When Hf2GeSiO8 (Pmmm) is calculated with PET-OMAD-S (machine-learned potential) (remark: without LO-TO splitting), the ω_max(Γ) is 904 1/cm. When LiAsF6 (R-3) ([11-20] axis strained uniaxially by -2%) is calculated with GGA-PBEsol (remark: without LO-TO splitting), the ω_max(Γ) is 667 1/cm. As measured, unstrained LiAsF6 (R-3) has a highest zone-centre phonon of 712 cm⁻¹ (powder, infrared absorption). When AgCl (P63mc) is calculated with PET-OMat-S (machine-learned potential) (remark: without LO-TO splitting), the ω_max(Γ) is 190 1/cm. When AgCl (Fm-3m) is measured, the highest zone-centre phonon is 105 cm⁻¹ (290 K, far-infrared reflection). When Li2NaPb (Fm-3m) is calculated with revPBE (remark: without LO-TO splitting), the ω_max(Γ) is 257 1/cm.